Calculated properties

Within r²SCAN, half-Heusler TbNiSb is found to have a volume of 21.2 Å³ per atom. Experiment gives it a volume of 21.11 Å³/atom (diffraction).
Within r²SCAN, Mg4Nb2O9 in P-3c1 is found to have a static permittivity that screens a point charge of 13.0.
Mg2Ge3O8 in R-3m, #166 was studied in HSE, where its least vertical distance from the electrons' band to the next, near its edge, in HSE06, up to 5 eV equals 2.03 eV.
Na2PtH2F8 in C2/m, #12 was studied in r²SCAN, where its formation energy equals -2.11 eV per atom.